Calculated properties

Q: What does GW (G0W0@r2SCAN) give for scheelite-type ScVO4 (space group I41/a) (-1.5% biaxial strain in the (001) plane)?
A: The theoretical VBM–CBM gap is 4.15 eV.
Measurements on unstrained ScVO4 (I41/amd) find an optical gap of 3.49 eV (77 K, lowest band of the luminescence excitation spectrum).

Task: estimate the LDA (VWN) result for SrMg2H6 (space group P-31m) (-2.25% biaxial strain in the (11-20) plane, other dimensions held).
Answer: theoretical VBM–CBM gap 2.50 eV

Task: estimate the HSE06 result for ScO2 (space group C2/m).
Answer: theoretical VBM–CBM gap 5.23 eV

Q: What does r²SCAN give for Hg2GeSnBi4 (space group I-4)?
A: The theoretical VBM–CBM gap is 0.00 eV.

Q: What does HSE06 give for rhombohedral Si$_{5}$C$_{3}$ (space group R3m) (-2% uniaxial strain along [0001])?
A: The theoretical VBM–CBM gap is 0.00 eV.

Task: estimate the AM05 result for BaCuIn3 (space group Pm-3m).
Answer: theoretical VBM–CBM gap 0.00 eV

Q: What does LDA give for Ti3S5Se (space group R3)?
A: The theoretical VBM–CBM gap is 0.00 eV.

Task: estimate the r2SCAN+D3(BJ) result for tetragonal Ti$_{3}$Te$_{2}$ (space group I4/mmm) (on the lattice of Hf3Te2).
Answer: theoretical VBM–CBM gap 0.00 eV

Task: estimate the HSE06 result for cubic CaCd$_{3}$O$_{4}$ (space group Pm$\bar{3}$m).
Answer: theoretical VBM–CBM gap 1.23 eV

Q: What does CAM-B3LYP give for InAl4As2Sb3 (space group Cm) (-1% uniaxial strain along [010])?
A: The theoretical VBM–CBM gap is 4.34 eV.

Q: What does HSE06+D3(BJ) give for rhombohedral ordered ScSi$_{0.5}$Ge$_{0.5}$Se$_{3}$ (space group R3) (-4.5% biaxial strain in the (0001) plane)?
A: The theoretical VBM–CBM gap is 1.31 eV.

Task: estimate the DD-r2SCANH+SOC result for monoclinic CaSbO$_{2}$Cl (space group P2$_{1}$/m) (-2% biaxial strain in the (001) plane).
Answer: theoretical VBM–CBM gap 5.42 eV